Simulation summary

According to vdW-DF3-opt1, a neutral Tc-site vacancy (6-fold site) in C14 Laves phase ScTc2 (36-site supercell) has a density of states within about 0.4 eV of the Fermi level of 0.979 states/eV per atom.

According to optB88-vdW, Sb2Se3Sn6Te [#2] has a density of states within about 0.4 eV of the Fermi level of 0.487 states/eV per atom.

At the BLYP level, L10 CoPt [#123] shows a density of states within about 0.4 eV of the Fermi level of 1.187 states/eV per atom, a spin polarisation near the Fermi level of -59.67 % and a largest spin moment on one atom of 1.853 μB. When it is measured, the ordered moment is 1.7 μB (for Co, on a powder).

According to BLYP, BaPPd2Sb [#139] has a density of states within about 0.4 eV of the Fermi level of 0.417 states/eV per atom.

According to DFT-HSE06, Au7Pd3 [#12] has a density of states within about 0.4 eV of the Fermi level of 0.255 states/eV per atom.

At the DFT (LDA) level, Al4NiRh [#123] shows a density of states within about 0.4 eV of the Fermi level of 0.460 states/eV per atom.

At the DFT-PBEsol level, a Nb-for-Ti substitution (3-fold site) in C3GaTi4 [#194] (Nb doping level: 12.5%) shows a density of states within about 0.4 eV of the Fermi level of 0.288 states/eV per atom.

At the rev-vdW-DF2 level, a Sc-for-Mo substitution in Cr3Si-type Mo3Pt (1 in every 24 substituted) shows a density of states within about 0.4 eV of the Fermi level of 1.012 states/eV per atom.

At the DFT-r2SCAN level, a neutral native Sb interstitial in LaRhSb2 [#12] (32-site supercell) shows a density of states within about 0.4 eV of the Fermi level of 0.516 states/eV per atom.

At the OFR2 level, a neutral Ga-site vacancy in BaGaZn3 [#107] (25-site supercell) shows a density of states within about 0.4 eV of the Fermi level of 0.495 states/eV per atom.

At the DFT-HSE06 level, La5In3 [C2/c] shows a density of states within about 0.4 eV of the Fermi level of 0.787 states/eV per atom.

At the DFT-r2SCAN level, a neutral Ga-on-Au antisite (site 2 of 3) in Sr2Au4Zn3Ga [P-4m2] (30-atom cell) shows a density of states within about 0.4 eV of the Fermi level of 0.390 states/eV per atom.

At the optB88-vdW level, Ca3Ga2InZn9 [#42] shows a density of states within about 0.4 eV of the Fermi level of 0.405 states/eV per atom.

According to SOGGA, a B-for-C substitution (next to 3 Ti and 3 W) in C5Ti2WZr2 [#160] (1 in every 20 substituted) has a density of states within about 0.4 eV of the Fermi level of 0.251 states/eV per atom.

At the MS-PBEl level, S2SnTe2Zr [#156] shows a density of states within about 0.4 eV of the Fermi level of 0.336 states/eV per atom.

According to DFT-r2SCAN, CdCu2PbTe4 [#42] has a density of states within about 0.4 eV of the Fermi level of 0.310 states/eV per atom.

At the DFT (LDA) level, CoIr2Pt [#99] shows a density of states within about 0.4 eV of the Fermi level of 1.230 states/eV per atom, a spin polarisation near the Fermi level of -11.80 % and a largest spin moment on one atom of 1.282 μB.

According to DFT-HSE06, BCaRu [#129] has a density of states within about 0.4 eV of the Fermi level of 0.430 states/eV per atom.

At the BEEF-vdW level, a Co-for-Fe substitution (8-fold site) in Fe3Ni [#10] (Co doping level: 8.33%) shows a density of states within about 0.4 eV of the Fermi level of 0.902 states/eV per atom, a spin polarisation near the Fermi level of -55.79 %, a net spin moment of the cell of 33.1 μB and a largest spin moment on one atom of 2.620 μB.

According to DFT-HSE06, Ag5Bi2MgSe8 [#1] (short dopant–dopant distance) has a density of states within about 0.4 eV of the Fermi level of 0.324 states/eV per atom.

According to DFT-PBEsol, a neutral Pd-on-In antisite defect (site 2 of 2) in In3Mg12Pd [#123] (32-site supercell) has a density of states within about 0.4 eV of the Fermi level of 0.414 states/eV per atom.

According to MS-B86bl, Zr4C2SbS [P-6m2] has a density of states within about 0.4 eV of the Fermi level of 0.373 states/eV per atom.

At the DFT-PBEsol level, C7MoNb4Ta2 [#166] shows a density of states within about 0.4 eV of the Fermi level of 0.385 states/eV per atom.

At the vdW-DF-C09 level, a neutral P-site vacancy (next to 3 Fe and 6 Mn) in Fe2P-type FeMnP (27-site supercell) shows a density of states within about 0.4 eV of the Fermi level of 0.625 states/eV per atom, a spin polarisation near the Fermi level of -24.22 %, a net spin moment of the cell of 40.52 μB and a largest spin moment on one atom of 2.994 μB.

According to HISS, Fe2Si [#164] has a density of states within about 0.4 eV of the Fermi level of 0.300 states/eV per atom, a spin polarisation near the Fermi level of -29.93 % and a largest spin moment on one atom of 3.063 μB.

According to r²SCAN+SOC, Mg substituting for Sn in Ca3CoIn3Sn2 [P-62m] (1 in 6) has a density of states within about 0.4 eV of the Fermi level of 0.544 states/eV per atom.

According to WC, a neutral N-site vacancy (site 4 of 5) in GaIn5N5Sb [#156] (36-site supercell) has a density of states within about 0.4 eV of the Fermi level of 0.159 states/eV per atom.

According to DFT-PBEsol, Br4Cs2I2Ta [#139] (remark: doubtful: a missing or small moment may come from starting with too little spin, or none) has a density of states within about 0.4 eV of the Fermi level of 0.736 states/eV per atom.

At the DFT (LDA) level, a B-for-C substitution (next to 3 Ni and 6 Ti) in CNiTi [#189] (1 in every 9 substituted) shows a density of states within about 0.4 eV of the Fermi level of 0.617 states/eV per atom.

According to r²SCAN+SOC, GeRh4Sc2Zn [#12] (remark: doubtful: the average over energy may be far from the value at the Fermi level itself, and can even change the other way) has a density of states within about 0.4 eV of the Fermi level of 0.238 states/eV per atom.

At the DFT (LDA) level, GeTaV [#189] shows a density of states within about 0.4 eV of the Fermi level of 0.894 states/eV per atom, a spin polarisation near the Fermi level of -6.37 % and a largest spin moment on one atom of 0.715 μB.

According to DFT-PBEsol, a Se-for-B substitution in BW [#15] (1 in every 14 substituted) has a density of states within about 0.4 eV of the Fermi level of 0.384 states/eV per atom.